We ran HSE06@PBE on GeSi2N4 (Pm, monoclinic) (ε_biax = -1.5% in the (010) plane) and found that its theoretical band-gap energy is 5.09 eV.

We ran DFT (LDA) on orthorhombic As and found that its volume per atom is 21.0 Å³/atom. When As (Cmce) is measured, the volume is 22.43 Å³/atom (diffraction).

When PbSe (Fm-3m, cubic) (constrained to the PbS lattice) is calculated with PET-MAD-S 1.6 (machine-learned potential), the polycrystalline longitudinal sound velocity is 3.516 km/s, the transverse elastic wave velocity in the polycrystal is 1.746 km/s and the elastic-constant Debye temperature T_D is 195.0 K. Experimentally, unstrained PbSe (Fm-3m) has a longitudinal speed of sound of 3200 m/s (300 K, ultrasonic pulse-echo) and a Debye temperature of 156 K (0 K). Experimentally, unstrained PbSe (NaCl type, Fm-3m) has a transverse speed of sound of 1760 m/s.

We ran DFT-PBEsol on Mg2GeSiO6 (R3, rhombohedral) (R3 configuration, 75% heteroatomic pairs) and found that its theoretical band-gap energy is 3.17 eV.

We ran PBE+D3(BJ) on BiYO2Te (I4mm, tetragonal) (under uniaxial strain of +0.8% in the [100] direction) and found that its strain-induced change in total energy is 0.486 meV/atom and its applied uniaxial stress (σ > 0 for tension) is 1.101 GPa.

We ran DFT-PBEsol on SrZrC2I2 (Cm) and found that its D(E) averaged from about 0.2 eV below to about 0.2 eV above E_F is 0.346 states/eV per atom.

When a 2D slab of NaBiCl4 is calculated with DFT-PBEsol, the electron affinity χ is 4.70 eV.

We ran DFT-PBEsol on YMnSi (P4/nmm) and found that its lowest ω_opt(Γ) (< 0 if imaginary) is 129.7 cm⁻¹.

When Ag3Au3Sn2 (P-6m2, hexagonal) is calculated with r2SCAN+rVV10, the D(E) averaged from about 0.2 eV below to about 0.2 eV above E_F is 0.242 states/eV per atom.

We ran PW91 on Ni2CuAl3 (Pm, monoclinic) (remark: doubtful: it includes the strain energy of another functional's geometry) and found that its enthalpy of formation is -0.26 eV atom⁻¹.

When NiAuSn8 (C222, orthorhombic) (under uniaxial strain of -2.25% in the [010] direction) is calculated with DFT-PBEsol, the cell parameter a is 6.451 Å, the unit cell dimension b is 11.17 Å, the unit cell dimension c is 6.450 Å, the density is 8.613 g/cm³, the mean nearest-neighbor separation is 2.708 Å and the minimum distance from Ni to its nearest neighbors is 2.686 Å.

When CeB6 (Pm-3m, cubic) is calculated with DFT (LDA), the enthalpy of formation is -0.50 eV atom⁻¹. Measurements on it find a formation enthalpy of -351.46 kJ/mol (298 K).

We ran DFT-PBEsol on WPb2 (P6222) and found that its D(E) averaged from about 0.2 eV below to about 0.2 eV above E_F is 0.700 states/eV per atom.

We ran optB86b-vdW on VTiCN (Cm, monoclinic) (remark: doubtful: it includes the strain energy of another functional's geometry) and found that its enthalpy of formation is -1.20 eV atom⁻¹.

When MgZnO2 (P4/mmm, tetragonal) is calculated with SevenNet-l3i5 (machine-learned potential), the energy difference ΔE with respect to the R-3m ordered configuration is 0.486 meV/atom.

We ran DFT-PBEsol on TaNbC2 (R-3m, rhombohedral) and found that its D(E) averaged from about 0.2 eV below to about 0.2 eV above E_F is 0.335 states/eV per atom and its Fermi-surface average of v_F is 7.526 10⁵ m/s.